Calculated properties

We ran DFT (LDA) on an Al3YO6(001) slab (space group C2/c, #15) (d_slab = 10.2 Å) and found that its ionisation energy is 6.45 eV. When a CuAgBa2(010) slab (space group P21/m, #11) (d_slab = 4.6 Å) is calculated with DFT (r2SCAN) (remark: doubtful), the density of states within about 0.2 eV of the Fermi energy is 0.441 states/eV per atom. We ran hybrid DFT (HSE06) on Pt substituting for Pd (next to 4 Cu, 5 Pd and 3 Y) in Cu5Pd5Y2 (space group Pmmm, #47) (site fraction 1/10) and found that its density of states within about 0.4 eV of the Fermi energy is 0.261 states/eV per atom. We ran DFT (r2SCAN) on a neutral N vacancy in Nb2CN (space group Cmc21, #36) (32-atom cell, chemical potentials of the pure elements) and found that its defect formation energy is 3.59 eV. When Hg2Mg2Te3Se (space group Pm, #6) is calculated with LMBJ, the me* is 0.16 m0. When a Mn3NaO6(010) slab (space group C2/m, #12) (d_slab = 4.2 Å) is calculated with r²SCAN+rVV10, the net spin moment is 1.00 Bohr magnetons per atom. When the (101) surface of Ru4FeGa5 (space group P4/mmm) (11.7 Å film) is calculated with HSE03, the computed bandgap is 0.00 eV. Experiment gives TaBiBa2O6 (R-3) a band gap of 3.2 eV (film, 40 nm, optical absorption). We ran r²SCANh on TaBiBa2O6 (space group R-3, #148) and found that its computed maximum gap around the Fermi energy is 3.572 eV and its computed gap between the highest occupied and lowest unoccupied levels is 3.572 eV. When Cl substituting for S (site 3 of 3) in AlNiY3S7 (space group P63, #173) (site fraction 1/14) is calculated with r²SCAN0 (remark: doubtful), the computed maximum gap around the Fermi energy is 2.515 eV. When lanthanum lutetium oxide (space group C2/m, #12) is calculated with DFT (PBEsol) (remark: doubtful: the cell and its end members may not have kept one structure), the energy relative to the composition-weighted average of Lu2O3 and La2O3 in their P-3m1 forms is 39.58 meV per atom. We ran DFT (r2SCAN) on a neutral Pd vacancy (12-fold site) in Pd5CrP (space group P4/mmm, #123) (28 atoms per supercell) and found that its density of states within about 0.4 eV of the Fermi energy is 0.631 states/eV per atom, its spin polarization around the Fermi energy is 60.14 %, its total spin magnetic moment of the cell is 15.18 Bohr magnetons and its largest on-site spin moment is 3.615 Bohr magnetons. We ran hybrid DFT (HSE06) on a Ga2InPd8(001) slab (space group Immm, #71) (d_slab = 12.1 Å) (remark: doubtful: it includes the strain energy of another functional's geometry) and found that its surface energy is 1.38 J/m^2. We ran hybrid DFT (HSE06) on Zn substituting for In in In3Pd2Sc3 (space group P-62m, #189) (site fraction 1/9) and found that its substitution energy E_sub is 0.44 eV. When a neutral P vacancy (site 3 of 5) in Ga6NP5 (space group P3m1, #156) (48-atom cell, chemical potentials of the pure elements) is calculated with r²SCAN+D4, the defect formation energy is 3.37 eV. When IrCo2Fe13 (space group P4/mmm, #123) is calculated with DFT (PBEsol), the bulk modulus is 212 GPa. We ran HISS on a Zr2Hf3CN4(110) slab (space group I4mm, #107) (d_slab = 9.1 Å) and found that its workfunction is 1.93 eV. When the (110) surface of ScAg8 (space group I4/mmm) (12.2 Å film) is calculated with HSEsol, the computed bandgap is 0.00 eV. When MoTaS4 (space group Pmma, #51) is calculated with r²SCAN+D3(BJ), the unit-cell parameter a is 12.20 Å, the b-axis lattice constant is 3.258 Å, the lattice parameter c is 5.648 Å, the theoretical density is 5.992 g/cm3, the mean nearest-neighbor separation is 2.422 Å and the average interlayer distance d is 6.102 Å. We ran DFT (r2SCAN) on Na2AgAsS4 (space group I-4) and found that its formation energy from the elements is -0.66 eV atom⁻¹. When Zr substituting for Nb in VNbGe2Sb2 (space group P4mm, #99) (site fraction 1/4) is calculated with PET-MAD-S 1.6 (machine-learned potential), the substitution energy E_sub is -0.67 eV. When a neutral Li vacancy in GaZn2LiO4 (space group I-42m, #121) (32-atom cell, chemical potentials of the pure elements) is calculated with r²SCAN+D3(BJ), the defect formation energy is 5.49 eV. We ran SOGGA on an AlSiP3(001) slab (space group Pnma, #62) (d_slab = 6.1 Å) and found that its ionisation energy is 5.10 eV. We ran DFT (LDA) on the (001) surface of TlFeBr3 (space group Pnma) (22.6 Å film) and found that its net spin moment is 0.80 Bohr magnetons per atom. We ran DFT (PBEsol) on Re substituting for Mn in Heusler GaMnCo2 (space group Fm-3m, #225) (with 25% rhenium) and found that its density of states within about 0.4 eV of the Fermi energy is 0.570 states/eV per atom, its spin polarization around the Fermi energy is 61.38 %, its total spin magnetic moment of the cell is 16.05 Bohr magnetons and its largest on-site spin moment is 2.877 Bohr magnetons.